crystal, space group, case, observed, theory, mean atomic volume [Å^3/atom]
MnRhPtAl, F-43m, -, -, r2SCAN, 14
Zr6InSi, Pm-3, -, -, rev-vdW-DF2, 21
trigonal AuInNiSn, "P3m1, no. 156", -, -, r2SCAN, 20
orthorhombic B4Rh2Ta, "Immm, no. 71", under uniaxial strain of +1.5% in the [001] direction, -, LDA, 9
tetragonal KNa2O4V, "I-42m, no. 121", under an applied pressure of 2.5 GPa, -, HSE06, 14
trigonal CdGeO6Te, "P312, no. 149", -, -, SevenNet-l3i5 (machine-learned potential), 13
Cu6SnWSe4S4, Imm2, +1.6% biaxial strain in the (010) plane, -, r2SCAN, 21
hexagonal O3Te, "P6322, no. 182", -, O3Te (R-3c): volume 11.35 Å³/atom (diffraction), TM, 11